Computed values

We ran MACE-MPA-0+D3(BJ) (machine-learned potential) on CsLuSn2O6 (cesium lutetium tin oxide) (Amm2, orthorhombic) (at 1.5 gigapascals) and found that its cell volume per atom is 13.8 Å³/atom.
We ran DFT-PBEsol on ScInSe3 (scandium indium selenide) (Cm, monoclinic) and found that its cell volume per atom is 24.8 Å³/atom.
We ran SevenNet-l3i5 (machine-learned potential) on calcite-type FeCO3 and found that its cell volume per atom is 10.2 Å³/atom. As measured, it has a volume of 9.75 Å³/atom (diffraction).
We ran DFT-r2SCAN on calcite-type GaBO3 and found that its cell volume per atom is 8.6 Å³/atom. Experimentally, GaBO3 (R-3c) has a volume of 8.53 Å³/atom (100 K, diffraction).